{"compound": "hexagonal WSeS", "space_group": "P6̄m2, No. 187", "method": "MACE-MPA-0 (machine-learned potential)", "remark": "doubtful: it includes the strain energy of another functional's geometry", "formation energy [eV/atom]": -0.65}
{"compound": "rhombohedral TiAlO₃", "space_group": "R3c, No. 161", "method": "DFT (LDA)", "formation energy [eV/atom]": -3.21}
{"compound": "tetragonal LaYB₈C₄", "space_group": "I4/mmm, No. 139", "method": "PET-OMat-S (machine-learned potential)", "formation energy [eV/atom]": 0.03}
{"compound": "monoclinic Ga₅AlSb₆", "space_group": "Cm, No. 8", "method": "PET-OMat-S (machine-learned potential)", "formation energy [eV/atom]": -0.14}
{"compound": "orthorhombic Pr₃Co₄Al₄", "space_group": "Cmcm, No. 63", "method": "DFT-PBE", "formation energy [eV/atom]": -0.23}
{"compound": "CdCuSb", "space_group": "F-43m", "method": "PBE+D3", "formation energy [eV/atom]": 0.01}
{"compound": "cubic Mn₄N", "space_group": "Pm3̄m, No. 221", "method": "DFT-PBE", "remark": "doubtful: it includes the strain energy of another functional's geometry", "formation energy [eV/atom]": -0.20, "experiment": "formation enthalpy = -0.263 eV/atom (298 K)"}
{"compound": "kappa-phase Hf₉W₄Ni", "method": "DFT-PBE", "formation energy [eV/atom]": -0.16}
{"compound": "In8Te3Se2S3", "space_group": "P4mm", "method": "DFT-PBE", "formation energy [eV/atom]": -0.12}
{"compound": "monoclinic HfO2", "space_group": "P21/c", "method": "DFT-PBE", "formation energy [eV/atom]": -3.46, "experiment": "formation enthalpy = -1113 kJ/mol, or -3.845 eV/atom (monoclinic, 298 K)"}
{"compound": "In4AlAsSb4", "space_group": "R3m", "method": "PET-OMAD-S (machine-learned potential)", "formation energy [eV/atom]": -0.09}
{"compound": "tetragonal Ba₃ZrTi₂O₉", "space_group": "P4/mmm, No. 123", "method": "WC", "remark": "doubtful: it includes the strain energy of another functional's geometry", "formation energy [eV/atom]": -3.42}
{"compound": "orthorhombic ScSn₂BiO₆", "space_group": "Amm2, No. 38", "method": "DFT (r2SCAN)", "formation energy [eV/atom]": -1.71}
{"compound": "monoclinic SnSi₃Ge₄", "space_group": "Pm, No. 6", "method": "DFT-PBEsol", "remark": "doubtful: it includes the strain energy of another functional's geometry", "formation energy [eV/atom]": 0.08}
{"compound": "cubic LaGa₆", "space_group": "Pm3̄m, No. 221", "method": "MACE-MPA-0 (machine-learned potential)", "formation energy [eV/atom]": 0.21}
{"compound": "In4AsP3", "space_group": "P-43m", "method": "DFT (LDA)", "formation energy [eV/atom]": -0.22}
{"compound": "trigonal RePdAs", "space_group": "P31m, No. 157", "method": "DFT-PBE", "formation energy [eV/atom]": 0.39}
{"compound": "orthorhombic Na₂In₃Sn₂Pb", "space_group": "Pmmm, No. 47", "method": "PET-MAD-S 1.6 (machine-learned potential)", "formation energy [eV/atom]": -0.14}
{"compound": "monoclinic TaSnTe₄", "space_group": "P2/m, No. 10", "method": "PBE+D3(BJ)", "formation energy [eV/atom]": -0.21}
{"compound": "hexagonal HfCrN₂", "space_group": "P6̄, No. 174", "method": "DFT-PBE", "formation energy [eV/atom]": -0.99}
{"compound": "monoclinic LuAlTa₂O₈", "space_group": "P2, No. 3", "method": "DFT-PBEsol", "formation energy [eV/atom]": -3.17}
{"compound": "hexagonal Na₂PbSnO₄", "space_group": "P6̄m2, No. 187", "method": "DFT (r2SCAN)", "remark": "doubtful: it includes the strain energy of another functional's geometry", "formation energy [eV/atom]": -1.51}
{"compound": "cubic BiTe", "space_group": "Fm3̄m, No. 225", "method": "DFT (LDA)", "remark": "doubtful: it includes the strain energy of another functional's geometry", "formation energy [eV/atom]": -0.08, "experiment": "BiTe (P-3m1): formation enthalpy = -34 kJ/mol (298 K, EMF of concentration cells)"}
{"compound": "tetragonal Ti₂Cd", "space_group": "I4/mmm, No. 139", "method": "rVV10", "formation energy [eV/atom]": -0.06}
{"compound": "tetragonal perovskite PbTiO₃", "method": "DFT (LDA)", "formation energy [eV/atom]": -2.59, "experiment": "formation enthalpy = -1198.7 kJ/mol (macedonite, 298.15 K)"}
{"compound": "rhombohedral NaTaO₃", "space_group": "R3c, No. 161", "method": "MACE-MPA-0 (machine-learned potential)", "formation energy [eV/atom]": -2.81, "experiment": "NaTaO3 (orthorhombic perovskite, Pnma): formation enthalpy = -2.856 eV/atom (powder, 298 K, oxide melt solution calorimetry with thermochemical cycle)"}
{"compound": "trigonal Ga₃Al₃As₂PSb₃", "space_group": "P31m, No. 157", "system": "ordered P31m structure with 33% unlike-atom pairs", "method": "PET-OMat-S+D3(BJ) (machine-learned potential)", "formation energy [eV/atom]": -0.20}
{"compound": "tetragonal SrAl₂HfO₆", "space_group": "P4/mmm, No. 123", "method": "DFT-PBEsol", "formation energy [eV/atom]": -3.04}
{"compound": "Mg2ScNbO6", "space_group": "P4/mmm", "method": "SevenNet-l3i5 (machine-learned potential)", "formation energy [eV/atom]": -2.37}
{"compound": "cubic FePt", "space_group": "Pm3̄m, No. 221", "method": "DFT-PBE", "remark": "not the ground state", "formation energy [eV/atom]": -0.06, "experiment": "FePt (P4/mmm): formation enthalpy = -45.9 kJ/mol (give or take 0.02)"}
{"compound": "TaHfC2", "space_group": "P-6m2", "method": "DFT-PBE", "remark": "doubtful: it includes the strain energy of another functional's geometry", "formation energy [eV/atom]": -0.24}
{"compound": "Nb2Mo2GeSi7", "space_group": "P4mm", "method": "rev-vdW-DF2", "formation energy [eV/atom]": -0.35}